Calculated properties

Compound & Space group & System & Theory & Remark & Highest zone-center phonon frequency [cm-1] & measured \\
\hline
FePdCu2 & P4mm & +2% uniaxial strain along [100] & MACE-MPA-0 (machine-learned potential) & without LO-TO splitting & 226 & - \\
C$_{6}$H$_{4}$ClNO$_{2}$ & No. 1 & P = 1 GPa & r2SCAN+D3(BJ) & without LO-TO splitting & 3229 & - \\
SrFeCoSi$_{2}$ & No. 119 & +1.5% (001) biaxial strain & DFT-r2SCAN & without LO-TO splitting & 407 & - \\
TaPt$_{3}$ & No. 221 & - & DFT-r2SCAN & without LO-TO splitting & 158 & - \\
In$_{2}$Ga$_{2}$S$_{3}$Se & No. 160 & -1% (0001) biaxial strain & HSE06+D3(BJ) & without LO-TO splitting & 342 & - \\
LaNiRuSn2 & I-4m2 & - & DFT-r2SCAN & without LO-TO splitting & 242 & - \\
HfNb2N & P4/nmm & - & MACE-MPA-0 (machine-learned potential) & without LO-TO splitting & 541 & - \\
Cd$_{4}$PbS$_{4}$Se & No. 160 & - & PET-MAD-S 1.6 (machine-learned potential) & without LO-TO splitting & 280 & - \\
Ti$_{4}$IrPt & No. 123 & - & DFT-PBEsol & without LO-TO splitting & 345 & - \\
cuprite (Cu$_{2}$O) & - & - & DFT-r2SCAN & without LO-TO splitting & 646 & highest zone-centre phonon 605 cm⁻¹ (cuprite, single crystal, infrared reflectance with Kramers-Kronig transformation) \\
Sn$_{2}$GePb$_{5}$ & No. 35 & - & DFT (LDA) & without LO-TO splitting & 192 & - \\
Mo$_{2}$N & No. 166 & P = 8 GPa & MACE-MPA-0 (machine-learned potential) & without LO-TO splitting & 524 & - \\